YInO3 in R3c by MACE-MPA-0 (machine-learned potential) (remark: without LO-TO splitting) => ω_max(Γ) 567 cm^-1 [expt.: YInO3 (P63cm): highest zone-centre phonon = 611 cm⁻¹ (powder, 295 K, Raman)]
tetragonal ordered LiCl0.8Br0.2 in I4/mmm, No. 139 by GGA-PBEsol (remark: without LO-TO splitting) => ω_max(Γ) 368 cm^-1 [expt.: LiCl0.8Br0.2 (alloy, Fm-3m): highest zone-centre phonon = 189 cm⁻¹ (film, 295 K, far-infrared transmission minimum)]
tetragonal BaSnHf2O6 in P4/mmm, No. 123 by GGA-PBEsol (remark: without LO-TO splitting) => ω_max(Γ) 771 cm^-1
rock-salt PbTe in Fm-3m, +1.2% uniaxial strain along [001] by CHGNet 0.3.0 (machine-learned potential) (remark: without LO-TO splitting) => ω_max(Γ) 25 cm^-1 [expt.: unstrained PbTe (rocksalt, Fm-3m): highest zone-centre phonon = 25.81 cm⁻¹ (single crystal, 100 K, inelastic neutron scattering)]